Calculated properties

PBEsol predicts that Ca₂PdAgP₂ (P-6m2, hexagonal) (fixed Ca₂PdCuP₂ cell) (remark: doubtful) has a phonon-limited resistivity along the c axis at 300 K of 4003 uOhm cm.
r2SCAN gives Ta2TiNi6Al3 (Immm) a heat of formation of -0.53 eV atom⁻¹.
MS-PBEl gives YIrP (P-62m, hexagonal) (remark: doubtful: it includes the strain energy of another functional's geometry) a heat of formation of -1.10 eV atom⁻¹.
r²SCAN+D3(BJ) predicts that InGaS₃ (Cmc2₁, orthorhombic) (-0.75% isotropic strain within the (010) plane) has an atomic volume of 22.1 Å3/atom.
HSE06 predicts that Fe2NiGa (F-43m) (remark: without LO-TO splitting) has a top zone-centre optical mode of 255 1/cm.
PBEsol gives PbTe₂ (I4/mcm, tetragonal) (sheared by +2.25% between the [110] and [001] axes) a computed band gap of 0.00 eV.
PBEsol gives Ta₂W₂Mo (I4mm, tetragonal) (+1% [100] uniaxial strain) a density of states within about 0.2 eV of the Fermi energy of 0.496 states/eV per atom, an elastic strain energy of 1.724 meV/atom and a uniaxial tensile stress (negative in compression) of 3.400 GPa.
r2SCAN gives β-MoB₂ (R-3m, rhombohedral) (at 2.5 GPa) (remark: without LO-TO splitting) a top zone-centre optical mode of 926 1/cm.
PBEsol gives TlMgGaI₂Br₄ (C2, monoclinic) a m_h* (harmonic average over directions) of 0.694 m_e, a Hill shear modulus of 6.74 GPa, a modulus of elasticity (Hill average) of 18.03 GPa, a ν (Hill average) of 0.337 and a longitudinal sound speed in the polycrystalline material of 2.385 km/s.
r2SCAN gives Sr2Ga3Al5 (P-4m2) a density of states within about 0.2 eV of the Fermi energy of 0.208 states/eV per atom.
PBE0 predicts that Zr5SiN8 (R-3m) has a compression modulus of 222 GPa.
HSE06 gives Ag₂HgSnSe₄ (I-42m, tetragonal) an atomic volume of 28.4 Å3/atom. Measurements on Ag2HgSnSe4 (Pmn21) find a volume of 27.13 Å³/atom (diffraction).
MACE-MPA-0 (machine-learned potential) predicts that Y2ScNa3O6 (C2/m) has a heat of formation of -2.93 eV atom⁻¹.
PBEsol gives CsBi₂F₇ (Cmmm, orthorhombic) (at 7.5 GPa) (remark: without LO-TO splitting) a top zone-centre optical mode of 515 1/cm.
rSCAN predicts that MgCuP (P6₃mc, hexagonal) (remark: doubtful: it includes the strain energy of another functional's geometry) has a heat of formation of -0.47 eV atom⁻¹.
GW (G0W0 from HSE06) gives Li₂TlAsI₆ (R-3, rhombohedral) a computed smallest direct gap of 3.219 eV.
r2SCAN gives Ge₂Si₃C₂ (R3m, rhombohedral) (at 2 GPa) a volumetric change of -1.705 %.
PET-MAD-S 1.6 (machine-learned potential) predicts that L12 TiAl3 (Pm-3m) (+3% shear strain between [110] and [001]) (remark: without LO-TO splitting) has a top zone-centre optical mode of 373 1/cm.
BEEF-vdW predicts that ZnPbAsSb (Cc, monoclinic) (fixed ZnSnAsSb cell) has a computed band gap of 0.00 eV.
LDA+SOC predicts that GeSi₅ (Imm2, orthorhombic) (+1% [001] uniaxial strain) has a computed band gap of 0.36 eV.
r2SCAN gives In₅AlAs₂Sb₄ (P3m1, trigonal) (-1% isotropic strain within the (0001) plane) a (0001) out-of-plane strain of 0.578 %.
revM06 gives K₂SeS (P6₃mc, hexagonal) (+3% isotropic strain within the (0001) plane) a computed smallest direct gap of 3.907 eV.
r²SCAN+D3(BJ)-ATM predicts that InTaO₄ (Cmmm, orthorhombic) (sheared by +3% between the [010] and [100] axes) has a frequency of the lowest Γ-point optical mode (negative values denote imaginary frequencies) of 29.43 1/cm, an average ε_∞ of 4.591 and a long-wavelength refractive index n_∞ averaged over polarisation directions of 2.143.
SCAN+rVV10 gives Pd₃NiSi₂ (P-4m2, tetragonal) an atomic volume of 14.2 Å3/atom.
HSE06 predicts that Y₃LuCo₄C₄ (I-42m, tetragonal) (remark: doubtful) has a ΔH_mix relative to YCoC (P42/mmc) and LuCoC (P42/mmc) of 1.190 meV/atom.
r2SCAN predicts that 2H-SiC has a frequency of the lowest Γ-point optical mode (negative values denote imaginary frequencies) of 271.4 1/cm.
evGW0@PBEsol predicts that CsIrS2 (R3m) has a computed band gap of 2.05 eV.
PBEsol predicts that Ba₂SrRuO₆ (R-3, rhombohedral) (remark: not the ground state) has a density of states within about 0.2 eV of the Fermi energy of 0.551 states/eV per atom, a spin polarization around the Fermi energy of 89.99 %, a second-order elastic constant C11 of 140.3 GPa, a second-order elastic constant C12 of 110.3 GPa, a second-order elastic constant C13 of 84.11 GPa and a second-order elastic constant C33 of 154.1 GPa.
N12 predicts that Mg₂SnO₄ (Cmc2₁, orthorhombic) (at 5 GPa) has an average ε_∞ of 3.587 and a long-wavelength refractive index n_∞ averaged over polarisation directions of 1.894.
PBEsol gives MgZn3S2Te2 (C2) a frequency of the lowest Γ-point optical mode (negative values denote imaginary frequencies) of 63.96 1/cm.
PBEsol gives NaCuGaBO4 (I-4) (remark: doubtful: the gap is so narrow that the bands may be inverted) a m_h* (harmonic average over directions) of 6.101 m_e.
r2SCAN predicts that Pb₂GeS₂Se (I4/mmm, tetragonal) has a heat of formation of -0.47 eV atom⁻¹.